Computed values

BaLa₂Se₄ (100) surface (I-42d); r2SCAN meta-GGA (remark: may be polar); surface energy 0.78 J/m²
HgBe2Te3 (Fdd2), temperature: 300; r2SCAN meta-GGA; mean lattice thermal conductivity with one isotope of each element at 300 K by the Boltzmann equation in r2SCAN 2.34 W/(m K); share of the heat-carrying phonons' scattering that is by four-phonon collisions at 300 K by the Boltzmann equation in r2SCAN 12.2 %; free path beyond which half of the heat is carried at 300 K by the Boltzmann equation in r2SCAN 164.1 nm
CaAs₂O₆ (P-31m); r2SCAN meta-GGA; electronic permittivity by r2SCAN 3.36
KMgBr3 (R-3); r2SCAN+rVV10; density 3.24 g/cm³; energy above competing phases 53 meV/atom; cohesive energy 3.22 eV/atom
RbNiO₂ (C2/m), temperature: 300; r2SCAN+U (remark: without scattering by spins); lattice thermal conductivity in its best direction at 300 K by the Boltzmann equation in r2SCAN+U 12.35 W/(m K); mean lattice thermal conductivity with one isotope of each element at 300 K by the Boltzmann equation in r2SCAN+U 5.40 W/(m K); lattice thermal conductivity along a at 300 K by the Boltzmann equation in r2SCAN+U 2.15 W/(m K); lattice thermal conductivity along b at 300 K by the Boltzmann equation in r2SCAN+U 1.30 W/(m K); lattice thermal conductivity along c at 300 K by the Boltzmann equation in r2SCAN+U 12.35 W/(m K)
Pr₂Fe₂O₃Te₂ (I4/mmm); r2SCAN meta-GGA; volume 19.2 Å³ per atom
NiPd₃O₈ (100) surface (P4₃32), NM calculation; r2SCAN meta-GGA; surface energy 1.44 J/m²
HfGe₂N₄ (P4₁22); Meep, on r2SCAN with the gap of HSE06; efficiency of a flat lens's zone at 532 nm 59 %
Zr2MoTc3 (Cmcm); r2SCAN meta-GGA; net magnetic moment 0.00 μB per atom
Mg₂Ti₃O₈ (Pmn2₁); r2SCANh; net magnetic moment 0.00 μB per atom
magnesium dimolybdate (P2₁); r2SCAN meta-GGA; formation energy -2.28 eV per atom
CaEuB₁₂O₈N₈ (C2); HSE06 hybrid DFT (remark: the magnetic order is undecided); net magnetic moment 0.23 μB per atom
Ag₅InSn (C2/c); Meep, on r2SCAN; wire-grid extinction ratio at 193 nm 6.2 dB; wire-grid transmittance at 193 nm 19 %
cadmium diarsenide (Pna2₁), carriers: holes; full matrix elements in PBEsol, on HSE06's bands; hole mobility from full matrix elements 51 cm²/(V s)
LaScPd₂Bi₂ (R3m); DFT (PBEsol); theoretical band gap 0.18 eV
FeNi₂ (Immm); r2SCAN meta-GGA; largest atomic moment 3.03 μB; magnetisation 1.50 T; size of the spin polarisation at Fermi level 55 %; lead of parallel spins over the best other order 61 meV per magnetic atom [experimental value: FeNi2 (alloy, Fm-3m): saturation moment per atom = 1.444 μB (2 K, SQUID)]